Simulation summary

HSE06+D3(BJ) gives a two-dimensional (2D) nanosheet of rhombohedral Ag2RuBr6 (R-3, #148) (1-layer) a largest spin moment on one atom of 1.637 μB.
r2SCAN+rVV10 predicts that InMnVF6 (P312) has a largest spin moment on one atom of 4.410 μB.
PBEsol+SOC predicts that tetragonal RbKTlFeO4 (I-4, #82) (remark: not the ground state) has a largest spin moment on one atom of 3.739 μB and a largest orbital moment on one atom, in size of 0.011 μB.
DFT (r2SCAN) predicts that tetragonal MnBiO4(110) surface (I4_1/amd, #141) (7.7 Å thick) has a largest spin moment on one atom of 2.250 μB.
DFT (r2SCAN) gives BaMnP2Se8 (P-3) a largest spin moment on one atom of 3.449 μB.
hybrid DFT (HSE06) gives orthorhombic BaSr2LaRuZnO8 (Amm2, #38) a largest spin moment on one atom of 2.103 μB.
DFT-PBEsol predicts that a (11-20) slab of trigonal potassium chromium disulfide (KCrS2) (P-3m1, #164) (5.4 Å thick) has a largest spin moment on one atom of 2.745 μB.
PBEsol+D3(BJ) predicts that tetragonal CeTeCl (P4/nmm, #129) has a largest spin moment on one atom of 0.906 μB.
optB88-vdW gives clinopyroxene manganese metagermanate (remark: not the ground state) a largest spin moment on one atom of 4.537 μB. As measured, MnGeO3 (C2/c) has an ordered moment of 4.29 μB (for Mn, 4 K, neutron powder diffraction).
PBEsol+U predicts that cubic La3Fe5O12 (Ia-3d, #230) has a largest spin moment on one atom of 4.343 μB.
GAM predicts that orthorhombic Rb2VAs2 (Ibam, #72) has a largest spin moment on one atom of 1.583 μB.
MGGAC gives Re_{Ti} in ilmenite-type nickel titanium oxide (1 out of 8) (remark: not the ground state; doubtful) a largest spin moment on one atom of 1.682 μB.
HSEsol predicts that monoclinic barium iridate (C2/m, #12) has a largest spin moment on one atom of 0.676 μB.
DFT (LDA) gives trigonal MnNiCl6 (P-31m, #162) a largest spin moment on one atom of 2.651 μB.
DFT (r2SCAN) predicts that W substituting for Zn in ilmenite-type ZnSnO3 (R-3) (1 in 8) (remark: doubtful: the result may have an error that comes from the set-up or the analysis) has a largest spin moment on one atom of 1.074 μB.
r2SCAN+rVV10 predicts that rhombohedral Sc2CoSnO6 (R3, #146) has a largest spin moment on one atom of 2.629 μB.